Simulation summary

| crystal | symmetry | case | theory | remark | result | experiment |
|---|---|---|---|---|---|---|
| CaPb2SnTeS3 | Pm | - | HSE | - | formation energy -0.86 eV/atom | - |
| Cd1 Ge1 K2 S3 Se1 | Cm | - | PBEsol+D3(BJ) | doubtful: it includes the strain energy of another functional's geometry | energy of mixing from K2CdGeSe4 and K2CdGeS4 in the I-42m structure 4.089 meV/atom | - |
| MnCo4 | I4/m | (110) surface, 11.6 Å film | SevenNet-0 (machine-learned potential) | - | surface energy 2.02 J/m2 | - |
| Ba2GeNAs | P21/m | neutral As vacancy, 40-atom cell | r²SCAN | - | mean outward shift of the defect site's first shell of neighbours -0.249 Å; largest shift of a host atom 0.322 Å | - |
| Cs$_{2}$TiBr$_{5}$I | No. 107 | neutral $\mathrm{V_{Ti}}$, 36-atom supercell | GW (G0W0@r2SCAN) | - | theoretical widest gap near the Fermi level 3.067 eV; theoretical gap between filled and empty levels 3.067 eV | - |
| HfSiTe | P4/nmm | - | GGA-PBEsol | - | volume 20.9 Å³/atom | volume = 21.84 Å³/atom (diffraction) |
| wolframite-type MgMoO4 | P2/c | In substituting for Mg, 1 in 4 | GGA-PBEsol | doubtful: the moment doesn't fit the electron count, so bands are partly filled on this k-mesh | net spin moment of the cell 0.621 μB; largest spin moment on one atom 0.223 μB | - |
| Ti$_{4}$GaC$_{2}$As | No. 187 | (11-20) facet, slab thickness = 4.6 Å | GGA-PBEsol | - | work function 3.88 eV | - |
| Sn7Ge4Si | P3m1 | neutral Ge interstitial, 36-atom cell | r2SCAN+SOC | - | density of states within about 0.4 eV of the Fermi level 0.201 states/eV per atom | - |
| ordered Cd$_{0.75}$Zn$_{0.25}$S | No. 38 | - | r²SCAN | - | lattice constant a 4.053 Å; lattice constant b 8.148 Å; lattice constant c 11.55 Å | - |
| Cs5KBi2 | P-6m2 | Ba substituting for K, 1 in 4 | PBEsol+D3(BJ) | - | theoretical gap between filled and empty levels 0.000 eV | - |
| YCuS$_{2}$ (yttrium copper sulfide) | No. 62 | - | r²SCAN | - | theoretical smallest direct gap 2.001 eV | - |
| GaAl$_{2}$C (gallium aluminum carbide) | No. 194 | (10-10) facet, slab thickness = 5.3 Å | GAM | - | work function 3.81 eV | - |
| intermetallic Fe$_{3}$Pt$_{2}$Ni | No. 12 | (100) facet, slab thickness = 12.8 Å | r2SCAN+rVV10 | - | magnetic moment 1.79 μB/atom | - |
| Sc4Au3Sn | R-3m | (10-10) surface, 5.6 Å film | GGA-PBEsol | - | surface energy 1.24 J/m2 | - |
| Ge$_{4}$Si$_{11}$C | No. 6 | neutral $\mathrm{V_{Si}}$ (site 6 of 11), 32-atom simulation cell, with respect to the elemental phases | GGA-PBEsol | - | formation energy 1.51 eV | - |
| V3Rh5 | Amm2 | - | GGA-PBEsol | - | elastic Debye temperature 485.0 K | - |
| Cu4I3Cl | P-43m | neutral Cl vacancy, 32-atom cell, from the pure elements | PET-OMAD-S (machine-learned potential) | - | formation energy 2.26 eV | - |
| SrHgO$_{2}$ (strontium mercury oxide) | No. 166 | $\mathrm{Bi_{Hg}}$, 1-in-7 replacement | r²SCAN | - | net spin moment of the cell 1 μB; largest spin moment on one atom 0.271 μB | - |
| CaMgS$_{2}$O$_{8}$ | No. 164 | $\mathrm{Au_{Mg}}$, 1-in-6 replacement | r2SCAN+rVV10 | doubtful: it includes the strain energy of another functional's geometry | substitution energy 9.25 eV | - |
| intermetallic Ba$_{5}$Zn$_{4}$Ga | No. 123 | - | GGA-PBEsol | - | lowest optical phonon at the zone centre (negative if imaginary) 31.49 cm⁻¹ | - |
| PtAg2 | P2/m | (100) surface, 13.9 Å film | r2SCAN+SOC | - | theoretical band gap 0.00 eV | - |
| PdCd | P4/mmm | (110) surface, 6.4 Å film | r²SCAN | - | surface energy 1.14 J/m2 | - |
| Y2CoNiSn | Pm | - | r²SCAN | - | density 6.850 g/cm³; mean distance to the nearest neighbour 2.623 Å; mean distance from Ni to its 9 nearest neighbours 2.747 Å; mean distance from Co to its 9 nearest neighbours 2.743 Å | - |